HSE gives YGaAl2N4 (P-42m, no. 111) a calculated band-gap energy of 3.1 eV.
PET-OMat-S+D3(BJ) (machine-learned potential) predicts that WMoO4 (P-6m2) has a polycrystalline shear modulus in the Voigt-Reuss-Hill approximation of 62.17 GPa, an isotropic Young's modulus in the Voigt–Reuss–Hill (VRH) scheme of 161.6 GPa, an elastic stiffness c11 of 543.8 GPa, an elastic stiffness c12 of 198.9 GPa, an elastic stiffness c13 of 7.84 GPa and an elastic stiffness c33 of 111.5 GPa.
GGA-PBE gives PtNiGeSi (Pmc21, no. 26) a density of electronic states g(E) within roughly 0.2 eV on either side of the Fermi level of 0.254 states/eV per atom.
LDA (VWN) gives a 2D form of manganese phosphorus trisulfide a highest spin moment of any atom of 1.819 μ_B.
GGA-PBEsol predicts that Y2InN3 (P-3m1) (at 15 GPa) has an a-axis length of 3.338 Å, a c lattice constant of 7.899 Å, a mass per unit volume of 7.292 g/cm3, an average nearest-neighbor distance of 2.325 Å, a min. In–1NN distance of 2.312 Å and a maximum distance from In to its first-shell neighbors of 2.312 Å.
PET-MAD-S 1.6 (machine-learned potential) predicts that Na2AgScF6 (Fm-3m) has an atomic volume of 16 Å3/atom.
GGA-PBE gives titanium dioxide (P3121, no. 152) (+1.5% axial strain along [0001] at fixed cross-section) an average nearest-neighbor distance of 1.827 Å, a min. O–1NN distance of 1.827 Å and a maximum distance from O to its first-shell neighbors of 1.827 Å.
r²SCAN+rVV10 predicts that Al (Fm-3m) (started as fcc) has an atomic volume of 16 Å3/atom. When Al (Fm-3m) is measured, the volume is 16.41 Å³/atom (diffraction).
r²SCAN predicts that Sr2FeBiO6 (P4/mmm) has an atomic volume of 14 Å3/atom.
GGA-PBE predicts that lithium orthotellurate (R-3, no. 148) (under biaxial strain of +1.2% in the (0001) plane) has an E_strain of 1.026 meV atom⁻¹ and an average in-plane stress (tensile positive) of 1.633 GPa.
GGA-PBEsol predicts that In2GeSiO7 (Cm, no. 8) (remark: doubtful) has a harmonic average of the effective mass of holes over crystal directions of 2.240 mₑ.
r²SCAN gives K2RbBiI6 (Fm-3m, no. 225) an atomic volume of 54 Å3/atom.
MACE-MPA-0 (machine-learned potential) predicts that hexagonal Mg2Ni has a formation energy from the elements of -0.2 eV/atom. In the lab, Mg2Ni (P6222) shows a formation enthalpy of -12.4 kcal/mol (hexagonal, 298 K).
GW (G₀W₀@LDA) gives 1T-tin diselenide (P-3m1, no. 164) a calculated band-gap energy of 0.7 eV. In the lab, SnSe2 (P-3m1) shows a band gap of 1.0 eV (1T layered hexagonal (trigonal), optical absorption).
GGA-PBEsol gives Ti2V4TaNbSi8 (Amm2, no. 38) (-0.8% [100] uniaxial strain) a density of electronic states g(E) within roughly 0.4 eV on either side of the Fermi level of 0.618 states/eV per atom, an E_strain of 0.483 meV atom⁻¹ and a σ_uniaxial (tensile > 0) of -1.108 GPa.
GGA-PBE predicts that ZrNb2MoN4 (Cm, no. 8) (under biaxial strain of +2% in the (100) plane) has a density of electronic states g(E) within roughly 0.2 eV on either side of the Fermi level of 0.384 states/eV per atom, an E_strain of 13.67 meV atom⁻¹ and an average in-plane stress (tensile positive) of 9.041 GPa.